{"formula": "Ta5Nb3N6", "sg": "C2/m", "xc": "r²SCAN", "volume per atom [Å³ per atom]": 11.8}
{"formula": "InCu3Au4Sn4", "sg": "C2/m", "case": "(100) surface, 13.2 Å film", "xc": "HSE06", "near-Fermi-level density of states (DOS, window half-width ≈ 0.2 eV) [states/eV per atom]": 0.296}
{"formula": "CrVO4-type AlPO₄", "case": "germanium-on-phosphorus substitution, 1 in 8", "xc": "PBEsol", "substitution energy [eV]": 4.84}
{"formula": "SrCa₃Pt", "sg": "Pm3̄m", "xc": "rev-vdW-DF2", "ν_H": 0.257}
{"formula": "Ba2CoNaN", "sg": "P4/mmm", "xc": "HSE06", "calculated energy gap [eV]": 0.00}
{"formula": "HfSnS₂", "sg": "R3̄m", "case": "neutral hafnium monovacancy, 36-atom cell, from the pure elements", "xc": "HSE06", "remark": "doubtful: it includes the strain energy of another functional's geometry", "defect formation energy [eV]": 3.21}
{"formula": "Ir2CoZn", "case": "(100) film, about 9 Å thick, with Mn for the outermost Co", "xc": "PBEsol+DMFT", "largest long-lived d-shell local moment in the paramagnetic state [Bohr magnetons]": 3.681, "max. instantaneous d moment [Bohr magnetons]": 3.803}
{"formula": "Sc₆Sb₅Se (010)", "sg": "C2/m", "case": "18.3 Å film", "xc": "HSE06", "WF [eV]": 4.09}
{"formula": "Zr₂SSe₂Te", "sg": "Cm", "case": "two-dimensional (2D) nanosheet, 2 layers", "xc": "r²SCAN", "remark": "doubtful", "IP [eV]": 5.27}
{"formula": "Sr₅CaZn₆ (010)", "sg": "Cmmm", "case": "8.0 Å film", "xc": "HISS", "WF [eV]": 2.74}
{"formula": "Pd₃Au₂AgSn₆", "sg": "C2/m", "case": "gallium-on-tin substitution (next to 2 Ag, 1 Au and 3 Pd), 1 in 18", "xc": "r²SCAN", "substitution energy [eV]": 0.03}
{"formula": "BaPd₂Ga (101̄0)", "sg": "P6₃/mmc", "case": "7.6 Å film", "xc": "HSEsol", "remark": "doubtful: it includes the strain energy of another functional's geometry", "specific surface energy [J/m2]": 1.11}
{"formula": "Bi₅SbS₄Te₅", "sg": "Cm", "case": "two-dimensional (2D) nanosheet, 1 layer", "xc": "rVV10", "IP [eV]": 5.93}
{"formula": "ScAlNb2O8", "sg": "Cm", "case": "neutral Al-on-Nb antisite (5-fold site), 36-atom cell", "xc": "LDA", "total spin magnetic moment of the cell [Bohr magnetons]": 2.002, "max. atomic spin moment m_s [Bohr magnetons]": 0.595}
{"formula": "MnFe₅CoNi₅", "sg": "P4mm", "case": "chromium-on-iron substitution (site 4 of 5), 20% Cr", "xc": "PBEsol", "near-Fermi-level density of states (DOS, window half-width ≈ 0.4 eV) [states/eV per atom]": 1.034, "spin polarisation near the Fermi level [%]": -5.66, "total spin magnetic moment of the cell [Bohr magnetons]": 12.95, "max. atomic spin moment m_s [Bohr magnetons]": 2.501}
{"formula": "CuGeAsTe", "sg": "R3m", "case": "tin-on-arsenic substitution, 1 in 7", "xc": "r²SCAN", "unit cell dimension a [Å]": 4.118, "c [Å]": 20.27, "average distance from the dopant site to its 4 nearest neighbors [Å]": 2.658, "relative change in mean atomic volume [%]": 1.011}
{"formula": "TiRhP", "sg": "P31m", "case": "neutral titanium-on-rhodium antisite, 27-atom cell, from the pure elements", "xc": "WC", "remark": "doubtful: it includes the strain energy of another functional's geometry", "defect formation energy [eV]": 0.12}
{"formula": "Sr₁₀Bi₄O₃", "sg": "I4/mmm", "xc": "HSE12s", "near-Fermi-level density of states (DOS, window half-width ≈ 0.4 eV) [states/eV per atom]": 0.377}
{"formula": "YRh₃B₂", "sg": "P6/mmm", "case": "nitrogen-on-boron substitution, 1 in 12", "xc": "PBEsol", "near-Fermi-level density of states (DOS, window half-width ≈ 0.4 eV) [states/eV per atom]": 0.378}
{"formula": "BiI₂Br", "sg": "P1", "xc": "rVV10", "electron band mass [m_e]": 0.54}
{"formula": "TiMnFePt", "sg": "F4̄3m", "case": "neutral iron monovacancy, 32-atom cell, from the pure elements", "xc": "PBEsol", "defect formation energy [eV]": 1.02}
{"formula": "Ti₂RuAu (110)", "sg": "P4/mmm", "case": "8.6 Å film", "xc": "PBEsol", "WF [eV]": 4.44}
{"formula": "RbEuAsS₃", "sg": "P2₁/c", "case": "neutral hydrogen interstitial, 24-atom cell", "xc": "HSE06", "calculated largest gap near E_F [eV]": 1.653, "calculated energy gap between occupied and unoccupied states [eV]": 0.197, "total spin magnetic moment of the cell [Bohr magnetons]": 27, "max. atomic spin moment m_s [Bohr magnetons]": 6.869, "experiment": "undoped RbEuAsS3 (P21/c): band gap = 2.0 eV"}
{"formula": "Al₅PAsSb₃", "sg": "R3m", "case": "germanium-on-aluminum substitution (next to 3 P and 1 Sb), 1 in 20", "xc": "rMS-RPBEl", "remark": "doubtful: the moment doesn't fit the electron count, so bands are partly filled on this k-mesh", "calculated energy gap between occupied and unoccupied states [eV]": 0.000}
{"formula": "Ba2TiRuO6", "sg": "Fm-3m", "xc": "AM05", "volume per atom [Å³ per atom]": 12.5}
{"formula": "ScZrRh₂", "sg": "Fm3̄m", "case": "niobium-on-zirconium substitution, 1 in 8", "xc": "HSE06", "near-Fermi-level density of states (DOS, window half-width ≈ 0.4 eV) [states/eV per atom]": 0.647}
{"formula": "Sc4Ir2CuAgAl8", "sg": "Cm", "xc": "LDA", "near-Fermi-level density of states (DOS, window half-width ≈ 0.4 eV) [states/eV per atom]": 0.461}
{"formula": "cubic BaNbO₃", "case": "aluminum-on-niobium substitution, 1 in 7", "xc": "r²SCAN", "substitution energy [eV]": -0.79}
{"formula": "SnZnS₂", "sg": "P6₃mc", "xc": "SCAN", "calculated smallest direct gap [eV]": 1.855}
{"formula": "Zr₄TaNb₃N₈", "sg": "Amm2", "case": "neutral oxygen interstitial, 32-atom cell, from the pure elements", "xc": "optPBE-vdW", "remark": "doubtful: it includes the strain energy of another functional's geometry", "defect formation energy [eV]": -0.07}
{"formula": "Sc6GeAs2Te3", "sg": "P-1", "xc": "SCAN+rVV10", "near-Fermi-level density of states (DOS, window half-width ≈ 0.4 eV) [states/eV per atom]": 0.374}
{"formula": "Sc₃SeS₂ (001)", "sg": "Immm", "case": "16.7 Å film", "xc": "r²SCAN", "specific surface energy [J/m2]": 1.29}